Computed values

Formula  Space group  Functional  Result  measured
Ni3Sb  Pm-3m  OFR2  average volume per atom 12.5 Å³ per atom  Ni3Sb (Pmmn): volume = 13.02 Å³/atom (diffraction)
Be2HgSSe2  P3m1  PET-MAD-S 1.6 (machine-learned potential)  C44 34.03 GPa; Poisson's ratio (Hill) 0.270; vL (polycrystal) 4.370 km s⁻¹; transverse sound velocity vt of the polycrystalline aggregate 2.454 km s⁻¹; Debye temperature from elastic constants 300.5 K  -